Within r2SCANh, Ba3Zr2S7 (P42/mnm) (on the r2SCAN+rVV10 structure) is found to have a theoretical least direct gap of 1.71 eV. Measurements on Ba3Zr2S7 (P42/mnm) find a band gap of 1.28 eV (single crystal, 295 K, photoluminescence peak).

monoclinic WCaSr2O6 (on the r2SCAN structure) was studied in DD-r2SCANH with spin-orbit coupling, where its theoretical least direct gap equals 5.69 eV. When it is measured, the band gap is 3.6 eV (powder, diffuse reflectance).